Calculated properties

* Cs$_{2}$SnCl$_{2}$At$_{2}$ (space group I4/mmm, #139), (1 0 0)-oriented surface, 5.6 Å film: HSE06 computed band-gap energy 3.23 eV
* MgIn2Se4 (space group I-42m), (101) surface, 20.7 Å film: HSE06 computed band-gap energy 1.80 eV
* ThNF (space group R$\bar{3}$m, #166), (10$\bar{1}$0)-oriented surface, 3.4 Å film: sX-LDA computed band-gap energy 1.62 eV [observed: bulk ThNF (R-3m): band gap = 3.0 eV (approximate experimental value)]
* Ta3Al2 (space group P4/mbm), (100) surface, 17.3 Å film: WC computed band-gap energy 0.00 eV
* SnGeSb$_{4}$Te$_{8}$ (space group Pm, #6), two-dimensional (2D) nanosheet, 2 layers: SCAN+rVV10 computed band-gap energy 0.00 eV
* ScNi2Ga (space group Fm-3m), (110) surface, 8.4 Å film: PBEsol computed band-gap energy 0.00 eV
* Zr4CoAg (space group P4/mcc), (101) surface, 8.3 Å film: r2SCAN computed band-gap energy 0.00 eV
* GaAl$_{4}$N$_{5}$ (space group I4/m, #87), (1 1 0)-oriented surface, 13.7 Å film: PBEsol computed band-gap energy 2.47 eV
* NbSiC$_{2}$ (space group Pmn2$_{1}$, #31), (1 0 0)-oriented surface, 9.5 Å film: MVS computed band-gap energy 0.00 eV
* In2Ga2Te3S3 (space group Cm): HSE06+D3(BJ) computed band-gap energy 0.98 eV
* LaAgInGa (space group F$\bar{4}$3m, #216), (1 1 0)-oriented surface, 10.0 Å film: MS-B86bl computed band-gap energy 0.00 eV
* Sc3PtGa2Al3 (space group P-62m), (10-10) surface, 11.5 Å film: HSE12 computed band-gap energy 0.00 eV
* Cs$_{4}$IrSO$_{3}$ (space group Cm, #8): HSEsol computed band-gap energy 1.58 eV
* GeO$_{2}$ (space group C2/m, #12): MS2 computed band-gap energy 2.61 eV [observed: GeO2 (rutile, P42/mnm): band gap = 4.68 eV (10 K, optical absorption)]
* Y$_{2}$SSeH$_{2}$ (space group P$\bar{3}$m1, #164): HSE06 computed band-gap energy 2.78 eV
* LiAgAl2Se4 (space group I-4): r2SCANh computed band-gap energy 3.23 eV